Computed values

TaNbCo (Fmmm), substitutional iridium impurity at the cobalt site (Ir_Co), site fraction 1/12 / BEEF-vdW / density of states within about 0.4 eV of the Fermi level: 1.002 states/eV per atom
SrZnBiSb(100) surface (I4/mmm), t_film = 11.2 Å / HISS+SOC / calculated band gap: 0.0 eV
PdGe3P2 (P1) / WC / density of states within about 0.4 eV of the Fermi level: 0.176 states/eV per atom
Hf3S2SeTe3 (Cm), neutral Te vacancy (site 3 of 3), 27-atom cell, from the pure elements / DFT-LDA (remark: doubtful: it includes the strain energy of another functional's geometry) / formation energy: 2.8 eV
Hf2CBi (P63/mmc) / SOGGA (remark: doubtful: it includes the strain energy of another functional's geometry) / formation energy: -0.7 eV per atom
BiSb3Te6 (P21/m) / HISS / calculated smallest direct gap: 0.878 eV [lab value: BiSb3Te6 (alloy, R-3m): band gap 0.17 eV (FTIR absorption edge)]
Y3Zn (P4/mmm), neutral O interstitial, 32-atom cell / HISS / density of states within about 0.4 eV of the Fermi level: 0.852 states/eV per atom
Ga4AlAs4Sb (R3m), Zn substituting for Al, 1 in 4 / PET-MAD-S 1.6 (machine-learned potential) / substitution energy: 0.7 eV
NbPd4 (I4/m), neutral missing niobium atom (v_Nb), supercell of 40 atoms, under niobium-rich conditions / hybrid DFT (HSE06) (remark: doubtful: it includes the strain energy of another functional's geometry) / formation energy: 3.5 eV
Sc2HfIr2 (P-3m1) / PET-OMAD-S (machine-learned potential) / formation energy: -0.8 eV per atom
Co4Ni6CuRu (I4/mmm) / SevenNet-0 (machine-learned potential) / transverse speed of sound in a polycrystal: 2.608 km/s / elastic Debye temperature: 389.9 K
Mn2CoPdNi4 (Pmmm) / DFT (PBEsol) / lattice constant a: 3.570 Å / lattice constant b: 3.586 Å / lattice constant c: 7.075 Å
Pd4Cu5 (I4/mmm) / EAM (force field) / shear modulus (Hill average): 36.41 GPa / Young's modulus (Hill average): 100.8 GPa / elastic constant C11: 211.9 GPa / elastic constant C12: 91.20 GPa / elastic constant C13: 134.5 GPa / elastic constant C33: 163.4 GPa
NaLiTiF6 (P312) / DFT-LDA / calculated band gap: 5.0 eV
LaPd2Al3 (P6/mmm), substitutional indium impurity at the palladium site (In_Pd), site fraction 1/12 / hybrid DFT (HSE06) (remark: doubtful: it includes the strain energy of another functional's geometry) / substitution energy: 1.8 eV
W6Co3NiAl6 (P-6) / EAM (force field) / volume: 16 Å³ per atom
In4AlGa3S6Se2, isolated sheet / TPSS (remark: doubtful: it includes the strain energy of another functional's geometry) / formation energy: -0.6 eV per atom
BaMgAg2In (I-4m2) / PET-MAD-S 1.6 (machine-learned potential) / formation energy: -0.3 eV per atom
LaAu4Ag2 (I4/mmm) / DFT (PBEsol) / bulk modulus: 119 GPa
LaAu (Pnma), (001) surface, 8.9 Å film / DFT (r2SCAN) / surface energy: 1.0 J/m²
Ca2Sn2SeS3 (I4/mmm) / hybrid DFT (HSE06) / energy of mixing from CaSnS2 and CaSnSe2 in the P4/mmm structure: 4.031 meV/atom
MgPbS2 (R-3m) / hybrid DFT (HSE06) / calculated band gap: 1.4 eV
Y3GaSe2(010) surface (Immm), t_film = 5.7 Å / DFT (PBEsol) / density of states within about 0.2 eV of the Fermi level: 0.426 states/eV per atom
Ti4Nb3Pd (Pmmm), neutral Pd-on-Nb antisite (site 1 of 2), 32-atom cell, from the pure elements / hybrid DFT (HSE06) (remark: doubtful: it includes the strain energy of another functional's geometry) / formation energy: -1.9 eV